Compound & Symmetry & System & Method & Remark & Result & observed \\
\hline
Sn4Au3CuSr2 & P1, #1 & - & SevenNet-0 (machine-learned potential) & - & volume per atom 25.4 Å³/atom & - \\
La2GaAl7 & P-4m2 & - & WC & - & mean density of states in a window of roughly ±0.4 eV centred on EF 0.488 states/eV per atom & - \\
Cu2SnS3 & Cmc21 & - & GGA-PBEsol & - & volume per atom 19.5 Å³/atom & Cu2SnS3 (Cc): volume 20.06 Å³/atom (293 K, diffraction) \\
SnHf5Sb2(101) slab & I4/mcm, #140 & 12.5 Å film & r²SCAN & - & E_vac − EF 3.91 eV & - \\
Co3ZrB2 & R-3m, #166 & point defect Ta_Zr (site 1 of 2), 1 in 6 & GGA-PBEsol & - & mean density of states in a window of roughly ±0.4 eV centred on EF 0.553 states/eV per atom & - \\
GaMg2 & P31c, #159 & point defect Si_Ga (9-fold site), 1 in 18 & r²SCAN & doubtful: the cells may differ in a second way, such as a distortion that only some of them made, so their differences needn't come from the stated change & mean density of states in a window of roughly ±0.4 eV centred on EF 0.303 states/eV per atom & - \\
WNb4Se10 & Cm, #8 & neutral point defect V_Se (site 3 of 10), 45-atom cell & rev-vdW-DF2 & - & mean density of states in a window of roughly ±0.4 eV centred on EF 0.656 states/eV per atom & - \\
zinc-blende CdTe & F-43m & - & HSE & - & theoretical largest energy gap near the Fermi level 1.575 eV; theoretical occupied-unoccupied gap 1.575 eV & band gap 1.49 eV (300 K) \\
In3La9O2 & P-3m1, #164 & point defect Ge_In (site 2 of 2), 1 in 6 & r2SCAN+SOC & doubtful: it includes the strain energy of another functional's geometry & ΔE_sub 0.12 eV & - \\
MnY2MgB & P4/mmm, #123 & - & HSE & - & net magnetization 0.47 μB/atom & - \\
Ni2Ti6N(110) slab & C2/m, #12 & 11.4 Å film & GGA-PBEsol & - & mean density of states in a window of roughly ±0.2 eV centred on EF 0.976 states/eV per atom & - \\
VOF (vanadium(III) oxyfluoride) & P41212, #92 & (001) slab, 7.6 Å film & r2SCAN+D3(BJ)-ATM & - & net magnetization 0.67 μB/atom & - \\
GeS (germanium monosulfide) & P63mc, #186 & two-dimensional structure, 1 layer & rVV10 & - & formation enthalpy -0.24 eV/atom & - \\
Ti4HfTe10 & P-3m1, #164 & - & r2SCAN+D3(BJ) & - & a 3.819 Å; lattice constant c 32.83 Å & - \\
Ruddlesden-Popper Ba2ZrO4 & I4/mmm & (100) surface, 10.4 Å film & HSE & - & γ_surf 0.90 J m-2 & - \\
AlP3 & R-3m, #166 & - & PET-OMAD-S (machine-learned potential) & - & bulk modulus B 73 GPa & - \\
NbK7As4 & Pmn21, #31 & neutral point defect V_K (3-fold site), 24-atom cell, from the pure elements & r2SCAN+D3(BJ) & doubtful: it includes the strain energy of another functional's geometry & formation energy E_f 1.57 eV & - \\
FeNiGa2 & P4/mmm & Zn substituting for Fe, 1 in 8 & r2SCAN+rVV10 & doubtful: the cells may be in different spin or electronic states, so their differences needn't come from the stated change & ΔE_sub -0.84 eV & - \\
SnPb3S4 & R-3m, #166 & neutral point defect V_Sn, 32-atom cell & r²SCAN & - & theoretical occupied-unoccupied gap 0.000 eV & - \\
orthorhombic SnTi3(110) slab & - & 5.0 Å film & HSE & - & theoretical VBM–CBM gap 0.00 eV & - \\
NpI3 (neptunium triiodide) & P63/m, #176 & (0001) slab, 6.8 Å film & GGA-PBEsol & not the ground state; doubtful & E_vac − EF 4.79 eV & - \\
Ca2MnNi4As3 & P-4m2 & - & r2SCAN+rVV10 & not the ground state & mean density of states in a window of roughly ±0.4 eV centred on EF 0.597 states/eV per atom; spin polarization near the Fermi level 2.00 %; maximum site-projected spin moment 3.861 Bohr magnetons & - \\
Ge5Si2C9 & Pm, #6 & neutral point defect V_C (site 8 of 9), 32-atom cell, from the pure elements & PET-OMAD-S (machine-learned potential) & - & formation energy E_f -0.11 eV & - \\
SrSiO3 (strontium metasilicate) & Pm-3m, #221 & - & AM05 & - & theoretical largest energy gap near the Fermi level 2.734 eV; theoretical occupied-unoccupied gap 2.734 eV & - \\